Compound & Space group & System & Functional & Remark & Result & experimental value \\
\hline
Po3Se4S2 & P1 & - & rVV10 & - & harmonic average of the effective mass of holes over crystal directions 0.259 m₀; Voigt–Reuss–Hill shear modulus 17.54 GPa; modulus of elasticity (Hill average) 44.70 GPa; highest Γ-point phonon frequency of the simulation cell 247.8 cm^-1; ΔE_mix vs. C2/m PoSe2 and C2/m PoS2 6.826 meV/atom; Poisson's ratio (Voigt–Reuss–Hill average) 0.275 & - \\
Zn2BN2Cl & No. 15 & - & PBEsol & - & isotropic aggregate VS 2.785 km/s; θD from elastic constants 388.6 K & - \\
Bi2OS2 & No. 129 & (001) in-plane biaxial strain of +2% & HSE06+D3 & - & out-of-plane strain normal to (001) -1.558 % & - \\
magnesium peroxide & No. 71 & - & HSE06 & - & calculated bandgap energy 4.05 eV & MgO2 (Pa-3): optical gap 4.41 eV (nanostructure, UV-Vis absorption) \\
ordered BaSr0.5Ca3.5Cd & No. 107 & - & PBEsol & - & density of states N(E) averaged over approximately EF ± 0.4 eV 1.167 states/eV per atom; Voigt–Reuss–Hill shear modulus 9.76 GPa; modulus of elasticity (Hill average) 24.78 GPa; C11 29.22 GPa; C12 11.47 GPa; C13 14.54 GPa & - \\
AlZnAu4Zr2 & No. 164 & - & r2SCAN & - & calculated density 11.97 g/cm^3; mean nearest-neighbour distance 2.722 Å; lattice constant a 4.443 Å; unit-cell parameter c 8.621 Å; mean distance between the gold site and the 11 closest atoms 2.858 Å & - \\
WNb2TiN4 & No. 25 & - & PBEsol & - & density of states N(E) averaged over approximately EF ± 0.2 eV 0.204 states/eV per atom; Voigt–Reuss–Hill shear modulus 215.2 GPa; modulus of elasticity (Hill average) 534.8 GPa; Poisson's ratio (Voigt–Reuss–Hill average) 0.242; longitudinal sound velocity vl (polycrystalline) 8.020 km/s; isotropic aggregate VS 4.678 km/s & - \\
ThCr2Si2-type Co2LaP2 & - & at a pressure of 6 GPa & LDA & - & density of states N(E) averaged over approximately EF ± 0.2 eV 0.809 states/eV per atom; spin polarisation near the Fermi level 18.00 %; maximum atom-resolved spin moment 0.427 μB & Co2LaP2 (tetragonal ThCr2Si2-type, I4/mmm) at ambient pressure: ordered moment 0.44 μB (for Co, neutron powder diffraction) \\
In3Nb & No. 139 & - & PBEsol & - & softest optical mode frequency at q = 0 (negative if unstable) 87.08 cm^-1 & - \\
Rh2ZnAl & Fm-3m & -1% uniaxial strain along [001] & HISS & - & V/N 13.0 Å^3/atom & - \\
ZnHgCdBeS4 & No. 6 & - & HSE06 & - & calculated bandgap energy 2.29 eV & - \\
Rh9VTi2 & No. 164 & - & vdW-DF-C09 & doubtful: it includes the strain energy of another functional's geometry & formation enthalpy -0.58 eV/atom & - \\
AlB2N3 & Cmc21 & +1% biaxial strain in the (001) plane & PBEsol & without LO-TO splitting & highest optical phonon frequency at Γ 1086 cm^-1 & - \\
AlIn5As2Sb4 & No. 156 & - & HSE06 & - & calculated bandgap energy 0.00 eV & - \\
Bi6ZrHf2Ca3 & No. 12 & - & LDA & doubtful: it includes the strain energy of another functional's geometry & ΔE_mix vs. R-3m CaZrBi2 and R-3m CaHfBi2 -0.115 meV/atom & - \\
AgCuCa10 & No. 139 & - & LDA & - & V/N 33.3 Å^3/atom & - \\
CsIF & No. 139 & - & PBEsol & - & static εr 10.8 & - \\
VPd3 & Pm-3m & - & SevenNet-l3i5 (machine-learned potential) & - & formation enthalpy -0.23 eV/atom & - \\
La4AlGa3 & Cm & +1% biaxial strain in the (001) plane & vdW-DF3-opt1 & - & density of states N(E) averaged over approximately EF ± 0.2 eV 1.096 states/eV per atom & - \\
TeAsBr & No. 186 & - & LDA & without LO-TO splitting & highest optical phonon frequency at Γ 243 cm^-1 & - \\
ZnCdMgS3 & No. 1 & cell parameters taken from MgCdZnSe3 & PBEsol & - & softest optical mode frequency at q = 0 (negative if unstable) 59.80 cm^-1; average ε∞ 5.540; static refractive index n(0) averaged over directions 2.354 & - \\
AlGaBSb3 & No. 44 & - & HSE06 & - & calculated minimum direct band gap 0.620 eV & - \\
ordered AlP0.6As0.4 & No. 160 & - & HSE06 & - & calculated minimum direct band gap 3.007 eV; harmonic average of the effective mass of holes over crystal directions 0.360 m₀ & - \\
SrCuGe & P63/mmc & - & HSE06 & - & softest optical mode frequency at q = 0 (negative if unstable) 67.23 cm^-1 & - \\
ordered K0.5Rb0.5ClF & No. 63 & - & r2SCAN & doubtful & harmonic average of the effective mass of holes over crystal directions 3.305 m₀ & - \\
lithium tetraselenophosphate & No. 215 & - & PBEsol & - & V/N 30.3 Å^3/atom & - \\
Cu5Ca & No. 216 & cell parameters taken from LaCu5 & HSE06 & - & density of states N(E) averaged over approximately EF ± 0.2 eV 0.386 states/eV per atom & - \\
Bi2GeO5 & No. 36 & - & PBEsol & - & static εr 31.5 & - \\
FeSi & Pm-3m & +2% biaxial strain in the (110) plane & PBEsol+DMFT & - & calculated bandgap energy 0.00 eV & unstrained FeSi (cubic, P213): band gap 0.06 eV (single crystal, electrical resistivity) \\
NbSc2KO6 & No. 12 & - & MGGAC & - & calculated minimum direct band gap 4.012 eV & - \\
YMn2Ga2 & I4/mmm & - & PET-OMat-S (machine-learned potential) & not the ground state & formation enthalpy -0.29 eV/atom & - \\
Heusler InCu2Gd & - & - & r2SCAN+SOC & - & density of states N(E) averaged over approximately EF ± 0.2 eV 0.333 states/eV per atom; maximum atom-resolved spin moment 6.815 μB; maximum absolute local orbital moment 0.009 μB & - \\